We ran PBEsol on the (1 1 0) surface plane of B1 calcium telluride (8.9 Å film) and found that its electron affinity is 2.90 eV. In the lab, CaTe (Fm-3m) shows an electron affinity of 3.53 eV (temperature dependence of conductivity and thermionic emission).

When PtPd2 in P-3m1 is calculated with r²SCAN+rVV10 (remark: doubtful), the electronic density of states near the Fermi level (within about 0.4 eV) is 1.523 states/eV per atom.

When the (0001) surface plane of intermetallic Mn₃Ir in P6₃/mmc, no. 194 (8.0 Å film) is calculated with WC (remark: doubtful: it includes the strain energy of another functional's geometry), the specific surface energy is 3.01 J/m2.

When a 2D form of orthorhombic germanium monosulfide (2 layers) is calculated with r²SCAN+rVV10, the VBM depth below vacuum is 5.13 eV. In the lab, GeS (orthorhombic (GeS-type, Pnma)) shows an ionisation energy of 5.7 eV (photoemission).

When a 2D form of PtAsBr in P3m1, no. 156 (4 layers) is calculated with PBE+D3(BJ) (remark: doubtful: the smearing may have much effect on the result), the theoretical VBM–CBM gap is 0.00 eV.

When the (010) surface of Rb2NiTe2 in Immm (8.2 Å film) is calculated with rev-vdW-DF2, the VBM depth below vacuum is 3.55 eV.

When a 2D form of FePS₃ (iron phosphorus trisulfide) in C2/m, no. 12 (1 layer) is calculated with PBE, the maximum site-projected spin moment is 3.253 μ_B.

We ran r²SCAN on a 2D form of 3R-tungsten disulfide (1 layer) and found that its VBM depth below vacuum is 5.93 eV. Measurements on WS2 (R3m) find an ionisation energy of 5.74 eV (film, 1 layer).

When bismuth antimonide (BiSb₃) in R3m, no. 160 is calculated with PBEsol, the unit cell dimension a is 4.377 Å, the lattice constant c is 22.47 Å, the ρ is 7.674 g/cm3, the average nearest-neighbor distance is 2.968 Å and the smallest interatomic separation is 2.942 Å.

When a neutral H interstitial in BaAg2Se2 in I4/mmm (25-atom cell, from the pure elements) is calculated with PBE+D3 (remark: doubtful: it includes the strain energy of another functional's geometry), the energy of formation is 1.20 eV.

When Pt₄GeSi₃ in Pm, no. 6 is calculated with MACE-MPA-0 (machine-learned potential), the heat of formation is -0.64 eV per atom.

We ran PBE on cesium lithium gallium chloride (Cs₂LiGaCl₆) in R3̄m, no. 166 and found that its volume per atom is 28.1 Å^3/atom.